Calculated properties

[HSE06, as a correction to r2SCAN+rVV10] BaIn2Te2S2(011) surface (Cccm, #66): HSE06 ionisation potential (IP) = 6.22 eV, EA (HSE06, most stable surface) = 3.73 eV
[HSE06, as a correction to r2SCAN+rVV10] SnSe (Pnma), (100) surface: HSE06 ionisation potential (IP) = 4.36 eV, electron affinity (EA) from the HSE06 hybrid functional = 3.60 eV; vs experimental value: ionisation energy = 4.92 eV (orthorhombic (GeS-type, Pnma), (100) face, XPS secondary cut-off), electron affinity = 4.03 eV (orthorhombic (GeS-type, Pnma), (100) face, photoemission plus optical absorption)
[HSE06, as a correction to r2SCAN+rVV10] Ho4Zr3O12(01-2) surface (P-1, #2) (remark: 4f levels left out): HSE06 ionisation potential (IP) = 7.43 eV, electron affinity (EA) from the HSE06 hybrid functional = 1.58 eV
[HSE06, as a correction to r2SCAN+rVV10] HgCd2Se2S(110) surface (Cmc2_1, #36): HSE06 ionisation potential (IP) = 6.12 eV, EA (HSE06, most stable surface) = 4.92 eV
[HSE06, as a correction to r2SCAN+rVV10] wolframite-type scandium tantalate(010) surface (P2/c, #13): HSE06 ionisation potential (IP) = 8.16 eV, EA (HSE06, most stable surface) = 2.30 eV
[HSE06, as a correction to r2SCAN+rVV10] Cd3PCl3 (P-3m1), (0001) surface, atoms: as cut, against: water (remark: from the mean of two faces 1.1 eV apart): HSE06 ionisation potential (IP) = 7.41 eV, electron affinity (EA) from the HSE06 hybrid functional = 4.49 eV
[HSE06, as a correction to r2SCAN+rVV10] Rb2GeTeO6(0001) surface (R3, #146): HSE06 ionisation potential (IP) = 4.13 eV, electron affinity (EA) from the HSE06 hybrid functional = -0.53 eV
[HSE06, as a correction to r2SCAN+rVV10] In3AsTe3(010) surface (Cm, #8), atoms: as cut: HSE06 ionisation potential (IP) = 4.68 eV, electron affinity (EA) from the HSE06 hybrid functional = 4.23 eV
[HSE06, as a correction to r2SCAN+rVV10] monoclinic lithium metavanadate(110) surface (C2/c, #15) (remark: about 0.8 eV less on a face of like energy): HSE06 ionisation potential (IP) = 9.76 eV, electron affinity (EA) from the HSE06 hybrid functional = 5.12 eV
[HSE06, as a correction to r2SCAN+rVV10] silicon monotelluride(010) surface (Cmc2_1, #36): HSE06 ionisation potential (IP) = 4.93 eV, EA (HSE06, most stable surface) = 3.97 eV
[HSE06, as a correction to r2SCAN+rVV10] sodium indate(10-14) surface (R-3m, #166): HSE06 ionisation potential (IP) = 6.05 eV, EA (HSE06, most stable surface) = 2.24 eV
[HSE06, as a correction to r2SCAN+rVV10] CdInPS (R3m), (01-18) surface: HSE06 ionisation potential (IP) = 5.89 eV, EA (HSE06, most stable surface) = 4.20 eV